Calculated properties

- Ag₂CdSiS₄ (I4̄2m), (100) slab, 8.3 Å thick film: HSE06 hybrid DFT theoretical energy gap 1.12 eV [lab value: bulk Ag2CdSiS4 (Pmn21): band gap = 2.56 eV (powder, diffuse reflectance)]
- HfMoSb (I4/mmm), point defect Re(Mo), dopant: Re, 10%: r2SCAN meta-GGA cell parameter a 4.372 angstrom, lattice constant c 13.22 angstrom, doped-site bond distance d_avg, averaged over the 12 nearest neighbours 2.904 angstrom, volumetric strain based on volume per atom -0.216 %
- Y₅PdAl₄ (P4/mmm): PET-MAD-S 1.6 (machine-learned potential) elastic stiffness c44 45.66 GPa, polycrystalline Poisson's ratio ν (Hill average) 0.276, vL (polycrystal) 4.806 km/s, isotropic aggregate VS 2.672 km/s, elastic-constant Debye temperature TD 311.5 K
- hexagonal potassium bismuthide (P6₃/mmc), (0001) slab, 10.9 Å thick film: r²SCAN+SOC ionization energy 2.14 eV
- ScCu₃Ga₂ (P6₃/mmc), point defect Ti(Sc), substitution level 1/6: r²SCAN+rVV10 (remark: doubtful: it includes the strain energy of another functional's geometry) energy of substitution 0.71 eV
- uranium dodecaboride (UB₁₂) (Fm3̄m), (001) slab, 3.7 Å thick film: rVV10 (remark: doubtful: it includes the strain energy of another functional's geometry) specific surface energy 3.98 J/m²
- Co₂Pt₂Cu (Imm2), (110) slab, 4.3 Å thick film: PBEsol+DMFT largest long-lived d-shell local moment in the paramagnetic state 1.576 Bohr magnetons, largest instantaneous d-shell magnetic moment 1.888 Bohr magnetons, ratio of the quasiparticle effective mass to the band mass 3.993
- Sr₂PtLi (Cm): DFT (PBEsol) electronic density of states near the Fermi level (within about 0.4 eV) 0.581 states/eV per atom
- MoRu₃Al₂ (P4/mmm), point defect Ni(Al), substitution level 1/8: MACE-MPA-0 (machine-learned potential) energy of substitution 2.15 eV
- IrPd₅ (P6̄m2): DFT-LDA electronic density of states near the Fermi level (within about 0.2 eV) 1.975 states/eV per atom
- YTl₂GaI₆ (R3), neutral point defect Hᵢ, 30-atom cell, μi = μi(pure element): SevenNet-l3i5 (machine-learned potential) E_form 0.79 eV
- NaMnBi (P4/nmm): DFT (PBEsol) cell parameter a 4.405 angstrom, lattice constant c 7.566 angstrom [lab value: a = 4.527, c = 7.672 Å (powder, 16 K, neutron diffraction)]
- RhNiCuGa (F-43m), (110) surface, 8.2 Å film: r2SCAN meta-GGA average nearest-neighbour interatomic distance 2.484 angstrom, slab thickness between the outermost nuclei 6.409 angstrom, minimum distance between any two atoms 2.435 angstrom
- Sc₆Ru₅Co (Immm): MACE-MPA-0 (machine-learned potential) lowest q = 0 optical phonon frequency ν_opt (minus sign if imaginary) 108.3 cm-1
- ZrV₂Ru₃ (P4/mmm): r2SCAN meta-GGA enthalpy of formation -0.40 eV per atom
- PtSn₂ (P2₁/c), (100) slab, 12.1 Å thick film: PET-OMAD-S (machine-learned potential) specific surface energy 0.86 J/m²